DFT results

compound & symmetry & system & method & volume per atom [Å^3/atom] & expt. \\
\hline
ThCr2Si2-type LaCo2Si2 & I4/mmm & - & PET-OMAD-S (machine-learned potential) & 15.5 & volume 16.27 Å³/atom (diffraction) \\
NaInO2 (sodium indate) & R-3m, no. 166 & under uniaxial strain of -1.5% in the [0001] direction & SevenNet-0 (machine-learned potential) & 12.8 & - \\
ordered Si0.5Ge0.5 & Pmma, no. 51 & ε_biax = -0.5% in the (001) plane & DFT-PBE & 22.0 & - \\
TiAgRu2 & I-4m2, no. 119 & - & PET-OMat-S (machine-learned potential) & 15.0 & - \\